DFT results

Formula & Space group & System & Theory & Volume [Å³ per atom] & measured \\
\hline
Ga₄Cu₂As₂Se₃S & C2 & - & DFT-r2SCAN & 21.6 & - \\
Ag₅Hf & P4/mmm & -1% (001) biaxial strain & DFT-HSE06 & 18.3 & - \\
Mo2Fe & P-3m1 & at 2.5 GPa & SevenNet-l3i5 (machine-learned potential) & 14.0 & - \\
Co₃Cr₂VTa₆ & Immm & - & SevenNet-l3i5 (machine-learned potential) & 14.6 & - \\
HgYCsF₆ & P312 & uniaxial [0001] strain of -1% & DFT-PBEsol & 22.0 & - \\
MoAu & Pmmn & - & DFT-PBEsol & 16.2 & - \\
In₃ScN₄ & P4̄3m & - & DFT-HSE06 & 15.2 & - \\
La₂AsS & P4/mmm & - & DFT (LDA) & 26.0 & - \\
Al₅In₂As₄P₃ & R3m & - & DFT-PBEsol & 23.2 & - \\
rhombohedral C3S & R3m & -1.2% (101̄0) biaxial strain & DFT-r2SCAN & 13.4 & unstrained Ca3SiO5 (R3m): volume 13.10 Å³/atom (diffraction) \\
SnZn4Se5 & Imm2 & +0.5% biaxial strain in the (001) plane & DFT-PBEsol & 24.7 & - \\
Al₄NPAs₂ & P4̄2m & -2% (001) biaxial strain & DFT-r2SCAN & 18.0 & - \\
SnPb₃STe₃ & R3m & uniaxial [0001] strain of +2% & r²SCAN+rVV10 & 31.7 & - \\
post-perovskite MgGeO3 & Cmcm & -1% biaxial strain in the (010) plane & rMS-RPBEl & 9.2 & unstrained MgGeO3 (C2/c): volume 10.88 Å³/atom (293 K, diffraction) \\
Hg₂MgSSe₂ & Cmc2₁ & - & DFT-PBEsol & 26.6 & - \\
InGa4Sb5 & Imm2 & - & HSEsol & 29.1 & - \\
La₂Ca₃ & R3̄m & at p = 8 GPa & DFT-PBEsol & 29.4 & - \\
In2SnTeO8 & Cmmm & at 6 GPa & DFT-r2SCAN & 12.0 & - \\
CoTaSi & F4̄3m & - & PET-OMat-S (machine-learned potential) & 14.9 & - \\
CdMgCs₂P₂ & P4̄m2 & - & DFT-HSE06 & 30.0 & - \\
SnZrBa₂O₆ & Fm3̄m & at p = 2 GPa & DFT-HSE06 & 14.2 & - \\
CrB3 & R-3m & - & LAK & 8.0 & - \\
B₂PAs & I4̄2d & - & DFT-PBEsol & 12.5 & - \\
Cu₂AgNi₂Pd & Cmmm & - & DFT-r2SCAN & 14.9 & - \\